Computed values

Q: What does HSE give for CsInI₃ in Pnma?
A: The calculated energy band gap is 0.00 eV.

Q: What does HSE give for ThMg₄As₄ in P-3m1?
A: The calculated energy band gap is 0.00 eV.

Task: estimate the HSE result for CsInSe₂ in I-4m2.
Answer: calculated energy band gap 2.06 eV
Measurements on CsInSe2 (phase not stated) find a band gap of 2.81 eV.

Q: What does HSEsol give for Cs₃PS₃ in P2₁3?
A: The calculated energy band gap is 3.23 eV.

Task: estimate the r2SCAN+D4 result for (PF₃)(NH₃) in Cm.
Answer: calculated energy band gap 4.90 eV

Task: estimate the HSE result for BiCdO2I in Amm2.
Answer: calculated energy band gap 2.55 eV
In the lab, BiCdO2I (alloy, I4/mmm) shows a band gap of 2.52 eV (nanostructure, optical absorption edge).

Task: estimate the r2SCAN+rVV10 result for CaOs₃P₃ in Fmmm.
Answer: calculated energy band gap 0.00 eV

Task: estimate the r2SCAN+rVV10 result for KMn₂SbTe in I4mm.
Answer: calculated energy band gap 0.74 eV

Task: estimate the r²SCAN result for LiYSe₂ in P4/mmm.
Answer: calculated energy band gap 0.54 eV

Task: estimate the HSE result for KTaSe₃ in P6₃mc.
Answer: calculated energy band gap 0.22 eV

Task: estimate the r²SCAN result for KNi₂P₂ in Cmcm.
Answer: calculated energy band gap 0.00 eV

Q: What does r²SCAN give for CeLu₂Sc₂Al₅ in R-3m?
A: The calculated energy band gap is 0.00 eV.

Q: What does HSE give for LiGdBi in Pnma?
A: The calculated energy band gap is 0.00 eV.

Task: estimate the r²SCAN result for NaGdO₂ in I4₁/amd.
Answer: calculated energy band gap 4.40 eV

Q: What does HSE give for Tl₂AgAlF₆ in Fm-3m?
A: The calculated energy band gap is 4.91 eV.

Task: estimate the HSE result for Rb₃Cu₃Sb₂ in R-3m.
Answer: calculated energy band gap 1.88 eV